Q: What does QSGW give for GaAlPAs (space group P3m1, trigonal) (+3% biaxial strain in the (0001) plane, other dimensions held)?
A: The calculated lowest direct band-gap energy E_dir is 2.053 eV.

Q: What does TASK give for Li2YbLuF8 (space group I-4, tetragonal) (remark: 4f levels left out)?
A: The calculated lowest direct band-gap energy E_dir is 10.44 eV.

Q: What does r2SCAN+rVV10 give for TiPt2S3Se3 (space group P3m1, trigonal) (on the lattice of ZrPt2S3Se3)?
A: The calculated lowest direct band-gap energy E_dir is 0.462 eV.

Q: What does DFT-HSE06 give for Pb2CaB2Se6 (space group C2/m, monoclinic)?
A: The calculated lowest direct band-gap energy E_dir is 1.870 eV and the hole effective mass (harmonic mean over directions) is 0.755 mₑ.

Task: estimate the DFT-HSE06 result for CuCd2GaS4 (space group Pmn2_1, orthorhombic) (on the lattice of CuCd2GaSe4).
Answer: calculated lowest direct band-gap energy E_dir 1.537 eV and optical transition energy (median) 6.263 eV

Q: What does revM11 give for C7BrF4N (space group Pna2_1, orthorhombic) (at 2 GPa)?
A: The calculated lowest direct band-gap energy E_dir is 9.184 eV.

Task: estimate the DFT-HSE06 result for MgCdSe2 (space group C2/m, monoclinic).
Answer: calculated lowest direct band-gap energy E_dir 1.345 eV

Q: What does DFT-HSE06 give for Ag2InGaSe4 (space group P-3m1)?
A: The calculated lowest direct band-gap energy E_dir is 0.968 eV.
As measured, AgGa0.5In0.5Se2 (alloy, I-42d) has a band gap of 1.4 eV (optical transmission edge).

Task: estimate the DFT-r2SCAN result for BSc3Al3Sb7 (space group R3m, rhombohedral) (on the lattice of BGa3Al3Sb7) (remark: doubtful: the gap is so narrow that the bands may be crossed or inverted).
Answer: calculated lowest direct band-gap energy E_dir 0.136 eV

Q: What does B1WC give for BaSrLaNbO6 (space group Cm, monoclinic)?
A: The calculated lowest direct band-gap energy E_dir is 4.771 eV and the optical transition energy (median) is 9.318 eV.

Q: What does DFT-HSE06 give for Ga2Al5Bi7 (space group R3m, rhombohedral) (on the lattice of Ga2Al5Sb7)?
A: The calculated lowest direct band-gap energy E_dir is 0.229 eV.

Q: What does TASK give for vacancy-ordered double perovskite Rb2SeBr6 (space group Fm-3m, cubic)?
A: The calculated lowest direct band-gap energy E_dir is 2.847 eV.

Q: What does DFT-r2SCAN give for RbCuGe2 (space group P4_2/mmc, tetragonal) (remark: doubtful: two programs disagree under PBEsol)?
A: The calculated lowest direct band-gap energy E_dir is 0.525 eV.

Q: What does DFT (LDA) give for C6H9AlF3NO (space group P2_1/c, monoclinic)?
A: The calculated lowest direct band-gap energy E_dir is 3.708 eV.

Q: What does ωB97X give for Ga3AlP2SbAs (space group P1, triclinic) (at 2 GPa)?
A: The calculated lowest direct band-gap energy E_dir is 5.319 eV.

Task: estimate the r2SCAN+D3(BJ) result for H2TeAsF5 (space group P2_1, monoclinic) (remark: doubtful: the cells may differ in a second way, such as a distortion that only some of them made, so their differences needn't come from the stated change).
Answer: calculated lowest direct band-gap energy E_dir 3.449 eV

Q: What does DFT-PBEsol give for SnBi2ZrO6 (space group R3, rhombohedral)?
A: The calculated lowest direct band-gap energy E_dir is 1.727 eV.

Task: estimate the DFT-r2SCAN result for NbS2H (space group R3m, rhombohedral).
Answer: calculated lowest direct band-gap energy E_dir 2.303 eV

Q: What does HSEsol give for In3Ga2P4As (space group I-4m2)?
A: The calculated lowest direct band-gap energy E_dir is 1.332 eV.

Task: estimate the evGW@r2SCAN result for TlGaF6 (space group R-3).
Answer: calculated lowest direct band-gap energy E_dir 7.438 eV

Q: What does HSE06+D3 give for PS3F (space group Pc, monoclinic) (+3.6% biaxial strain in the (100) plane, other dimensions held)?
A: The calculated lowest direct band-gap energy E_dir is 3.512 eV and the hole effective mass (harmonic mean over directions) is 1.498 mₑ.

Task: estimate the DFT-PBEsol result for defect chalcopyrite mercury indium selenide.
Answer: calculated lowest direct band-gap energy E_dir 0.510 eV
As measured, it has a band gap of 1.45 eV.

Task: estimate the DFT-PBEsol result for KMgIrCl6 (space group P312, trigonal).
Answer: calculated lowest direct band-gap energy E_dir 2.240 eV

Task: estimate the DD-RSH-CAM result for Li2CdSTe (space group P3m1, trigonal) (+3% biaxial strain in the (0001) plane).
Answer: calculated lowest direct band-gap energy E_dir 2.716 eV

Task: estimate the DFT-r2SCAN result for cubic LaAlO3 (space group Pm-3m) (+2% biaxial strain in the (001) plane, other dimensions held).
Answer: calculated lowest direct band-gap energy E_dir 3.942 eV
As measured, unstrained LaAlO3 (perovskite, R-3c) has a band gap of 5.6 eV.

Task: estimate the HSE06+D3(BJ) result for C26H8Cl2F14N2O4 (space group P-1, triclinic).
Answer: calculated lowest direct band-gap energy E_dir 2.490 eV

Q: What does DFT-HSE06 give for RhBiSe (space group P2_13, cubic) (+3% biaxial strain in the (111) plane, other dimensions held)?
A: The calculated lowest direct band-gap energy E_dir is 0.992 eV and the average in-plane normal stress (+ tensile, − compressive) is 6.922 GPa.

Q: What does DD-PBE0 give for Cs2Na2HfSe4 (space group C222, orthorhombic)?
A: The calculated lowest direct band-gap energy E_dir is 4.505 eV.

Q: What does DFT-HSE06 give for Ba3SrTaNbO9 (space group P3m1, trigonal) (+3% biaxial strain in the (0001) plane, other dimensions held)?
A: The calculated lowest direct band-gap energy E_dir is 4.571 eV, the energy difference ΔE with respect to the unstrained lattice is 21.09 meV/atom and the average in-plane normal stress (+ tensile, − compressive) is 7.008 GPa.

Task: estimate the MS2 result for magnesium acetylide (space group C2/m, monoclinic).
Answer: calculated lowest direct band-gap energy E_dir 3.947 eV

Task: estimate the RS-DDH result for C38H40Cl6N6O2S2 (space group P-1).
Answer: calculated lowest direct band-gap energy E_dir 1.533 eV

Q: What does B1WC give for CaLu2ZrO6 (space group R3, rhombohedral)?
A: The calculated lowest direct band-gap energy E_dir is 6.011 eV.